Calculated properties

Within DFT-PBEsol, ferroelectric TaLiO3 (R3c, rhombohedral) is found to have an average volume per atom of 11 Å³/atom. As measured, it has a volume of 10.56 Å³/atom (diffraction).